CsBr [P63/mmc] by r²SCAN → energy of formation -2.1 eV/atom; vs experimental value: CsBr (Pm-3m): formation enthalpy = -405.8 kJ/mol, or -2.103 eV/atom (298.15 K, evaluated thermochemical data)
rhombohedral VSn₃S₇Te [R3m, no. 160] by PBE → energy of formation -0.4 eV/atom